Zr6FeCd5 in Immm by OFR2 -> calculated energy gap 0.00 eV
trigonal CsLiGeF₆ in P312, #149 by PBE0 -> calculated energy gap 9.22 eV
Zr2RuPt3Si4 in P-4m2 by HSE -> calculated energy gap 0.00 eV
Na2ZrSeO6 in R-3, +2% biaxial strain in the (0001) plane, other dimensions held by HSE -> calculated energy gap 3.44 eV
monoclinic NbW₃Ni₄Ge₄ in Pm, #6, +1.5% (001) biaxial strain, out-of-plane dimension fixed by GGA-PBEsol -> calculated energy gap 0.00 eV
cubic WNiCoCu in F4̄3m, #216 by PBEsol+SOC -> calculated energy gap 0.00 eV
cubic AlN in Fm3̄m, #225, -0.75% axial strain in the [001] direction by HSE -> calculated energy gap 6.04 eV; vs measured: unstrained AlN (2H, P63mc): band gap 6.2 eV (300 K)
trigonal Ge₃Si₂C in P3m1, #156, (101̄0) plane strained biaxially by +2% by HSE -> calculated energy gap 0.00 eV
alpha-GeSe in Pnma, +1.5% uniaxial strain along [010] by DD-RSH-CAM -> calculated energy gap 1.32 eV; vs measured: unstrained GeSe (Pnma): band gap 1.0 eV (single crystal, optical absorption)
hexagonal Ti₅W in P6/mmm, #191 by MS0 -> calculated energy gap 0.00 eV
SnSe, nanosheet, both in-plane lattice constants changed by +6% by WC -> calculated energy gap 1.18 eV
Pb4Si3 in R3m by MS-B86bl -> calculated energy gap 0.00 eV
trigonal ordered Cd₀.₇₅Zn₀.₂₅S₀.₇₅Te₀.₂₅ in P3m1, #156 by r2SCAN0 -> calculated energy gap 1.55 eV
trigonal WV₂S₂Se₄ in P3m1, #156, ferromagnetic (112̄0) sheets with alternating magnetization by rev-vdW-DF2 -> calculated energy gap 0.00 eV
orthorhombic Au₃InSb₂ in Cmcm, #63, -1% axial strain in the [100] direction by HSE -> calculated energy gap 0.00 eV
rhombohedral MoSnS₂Se₂ in R3m, #160, at p = 3 GPa by HSE06+D3(BJ) (remark: doubtful) -> calculated energy gap 0.41 eV